Computed values

| Compound | Symmetry | Case | Functional | Remark | Result | lab value |
|---|---|---|---|---|---|---|
| Ti3TaIn2 | P4/mmm | - | PET-MAD-S 1.6 (machine-learned potential) | - | E_f -0.15 eV/atom | - |
| Ba2HgBiSb | P21/m | - | DFT-HSE06 | - | V/N 39.3 A^3/atom | - |
| CdCo2P2 | I4/mmm | +1.5% biaxial strain in the (100) plane | WC | - | density of states within about 0.2 eV of the Fermi energy 0.636 states/eV per atom | - |
| ZnCdSSe | P-4m2 | - | r²SCAN+D4 | - | average ε∞ 6.015; zero-frequency electronic refractive index (directional average) 2.453 | - |
| NiAg2In | I4/mmm | - | DFT-PBEsol | - | V/N 15.9 A^3/atom | - |
| aluminum orthoarsenate | F-43m | - | B1WC | - | lowest zone-centre optic mode frequency (negative when imaginary) -105.1 1/cm | - |
| La3AlO | Pm-3m | - | DFT-r2SCAN | - | λ 0.295; electronic MFP λe (T = 300 K) 8.407 nm | - |
| InBi2AsTa4O16 | P1 | - | DFT-PBEsol | - | static εr 38.6 | - |
| monoclinic indium orthoniobate | - | - | DFT-HSE06 | - | calculated band-gap energy 4.87 eV | - |
| SiGe4C | P3m1 | - | DFT-HSE06 | - | V/N 18.7 A^3/atom | - |
| silver iron oxide | I-42d | - | DFT-PBEsol | - | V/N 13.2 A^3/atom | AgFeO2 (R-3m): volume = 12.39 Å³/atom (diffraction) |
| two-layer pseudowollastonite (CaSiO3) | C2/c | -1.2% uniaxial strain along [001] | DFT-r2SCAN | without LO-TO splitting | maximum zone-center phonon frequency (no LO-TO splitting) 1177 1/cm | - |